Simulation summary

Crystal & Symmetry & System & Theory & Remark & Result & measured \\
\hline
Mg2TeS & P4/mmm & - & DFT (PBEsol) & - & bulk modulus 60 GPa & - \\
t-HfO$_{2}$ & - & +0.5% biaxial strain parallel to (001) & DFT (PBEsol) & without LO-TO splitting & highest zone-center phonon frequency 663 cm⁻¹ & unstrained HfO2 (monoclinic, P21/c): highest zone-centre phonon 774 cm⁻¹ (highest Raman-active mode, Raman spectroscopy) \\
ordered Ge$_{0.5}$Si$_{0.5}$O$_{2}$ & P2$_{1}$/c, #14 & uniaxial strain ∥ [001]: +2.25%, transverse dimensions constant & PBE+D3 & - & computed smallest direct gap 2.704 eV & - \\
LaGaO$_{3}$ & I4/mcm, #140 & - & BLYP & doubtful: it includes the strain energy of another functional's geometry & formation energy -2.7 eV per atom & - \\
PbZrO$_{3}$ & P4mm, #99 & +3.6% biaxial strain parallel to (100) & rVV10 & - & computed band gap 2.1 eV & - \\
PbTi$_{2}$ZrO$_{6}$ & R32, #155 & - & DFT (PBE) & - & net magnetic moment 0.2 μB per atom & - \\
Ta$_{5}$W$_{2}$C$_{7}$ & R$\bar{3}$m, #166 & +1.5% biaxial strain parallel to (0001) & DFT (r2SCAN) & - & strain normal to the (0001) plane -1.166 % & - \\
CaMg9Co2 & P6/mmm & +1.6% uniaxial strain along [1-100] & DFT (PBEsol) & - & mean transverse strain -0.613 % & - \\
HfSnTi$_{2}$O$_{8}$ & P2, #3 & - & hybrid DFT (HSE06) & - & computed smallest direct gap 4.837 eV & - \\
LaTaP$_{2}$Cl$_{2}$ & R$\bar{3}$m, #166 & - & PET-OMat-S (machine-learned potential) & - & bulk modulus 63 GPa & - \\
FePtPdNi & P2/m, #10 & +3% strain applied along the [100] axis & DFT (LDA) & - & computed band gap 0.0 eV & - \\
AuInBr$_{4}$ & C2/m, #12 & - & GW (G₀W₀@PBE) & - & computed smallest direct gap 1.690 eV & - \\
FePt$_{4}$Ni$_{3}$ & P4mm, #99 & - & DFT (PBE) & - & density of states within about 0.2 eV of the Fermi level 1.185 states/eV per atom; spin polarisation near the Fermi level -50.30 %; largest spin moment on one atom 3.081 μB & - \\
BeY$_{3}$PS$_{4}$ & P$\bar{4}$3m, #215 & - & PET-OMat-S (machine-learned potential) & without LO-TO splitting & highest zone-center phonon frequency 600 cm⁻¹ & - \\
half-Heusler LuNiSb & F-43m & +3.6% biaxial strain in the (111) plane & DFT (LDA) & - & volume 20 Å³ per atom & unstrained LuNiSb (F-43m): volume 20.04 Å³/atom (diffraction) \\
YSc$_{2}$N$_{3}$ & P$\bar{3}$m1, #164 & uniaxial strain ∥ [0001]: +2%, transverse dimensions constant & DFT (PBE) & - & mean distance to the nearest neighbour 2.327 Å; shortest distance from Y to its first shell of neighbours 2.404 Å; longest distance from Y to its first shell of neighbours 2.404 Å & - \\